DFT results

When Eu₂SiN₂O₂ (space group P-3m1) is calculated with HSE06 hybrid DFT, the largest on-site spin moment is 5.905 Bohr magnetons.

When lanthanum orthoferrite (space group R-3c) (up-down-up-down spin configuration) is calculated with HSE12s (remark: doubtful), the largest on-site spin moment is 2.732 Bohr magnetons. In the lab, LaFeO3 (orthorhombic perovskite, Pnma) shows an ordered moment of 3.9 μB (for Fe).